Simulation summary

AlB5N4As2 (space group Cm), on the lattice of AlB5N4P2 by GGA-PBEsol => DOS within ~0.4 eV of E_F 0.146 states/eV per atom
TaW₂ (space group Fmmm), -2% uniaxial deformation along [100] by EAM (force field) => energy relative to the unstrained structure 6.003 meV atom⁻¹, uniaxial normal stress (compression negative) -5.829 GPa
YRu₂Si₂ (space group I4/mmm) by GGA-PBEsol => DOS within ~0.2 eV of E_F 0.510 states/eV per atom, Drude plasma energy ħω_p averaged over directions 4.702 eV, intraband plasma frequency ω_p (E ∥ ab) 4.194 eV, unscreened plasma frequency along c 5.580 eV, directionally averaged resistivity–mean free path product 12.78 10⁻¹⁶ Ω m², (ρλ)_ab 15.70 10⁻¹⁶ Ω m²
ThCr2Si2-type BaCo₂As₂ (space group I4/mmm), (100)-layered antiferromagnetic order by DFT-LDA => magnetic moment 0.0 μ_B/atom
W₂Se₃Te (space group P3m1), +2% (0001) biaxial strain by HSE06@PBE => computed VBM–CBM gap 1.1 eV
Mn₃SnC (space group Pm-3m), +1% (001) biaxial strain by LAK => magnetic moment 1.8 μ_B/atom [measured: unstrained Mn3SnC (cubic antiperovskite, Pm-3m): saturation moment per atom = 0.234 μB (powder, 5 K, SQUID magnetization)]
Pt₂S₂SeTe (space group C2/m), -1% uniaxial deformation along [010] by r2SCAN+D3(BJ) => volume per atom 22 Å3/atom
La3Tl (space group Pm-3m), -1.2% biaxial strain in the (001) plane by CHGNet 0.3.0 (machine-learned potential) => volume per atom 33 Å3/atom [measured: unstrained La3Tl (Pm-3m): volume = 32.39 Å³/atom (diffraction)]
KCdSb (space group P4/nmm), -3% (001) biaxial strain by GGA-PBEsol (remark: without LO-TO splitting) => highest Γ-point phonon frequency 154 cm-1
Sn₄GeSi₇ (space group Cm), uniaxial ε_[010] = +2%, ε_⊥ = 0 by r²SCAN => average nearest-neighbour interatomic distance 2.471 Å, shortest Si–X distance (X in the first shell) 2.376 Å, maximum first-shell bond length around silicon 2.630 Å
Sr₂OCl₂ (space group Cmmm) by HSE06@PBE => computed VBM–CBM gap 5.1 eV
InGaPSb (space group Pmm2) by rSCAN (remark: doubtful: it includes the strain energy of another functional's geometry) => E_form -0.2 eV atom⁻¹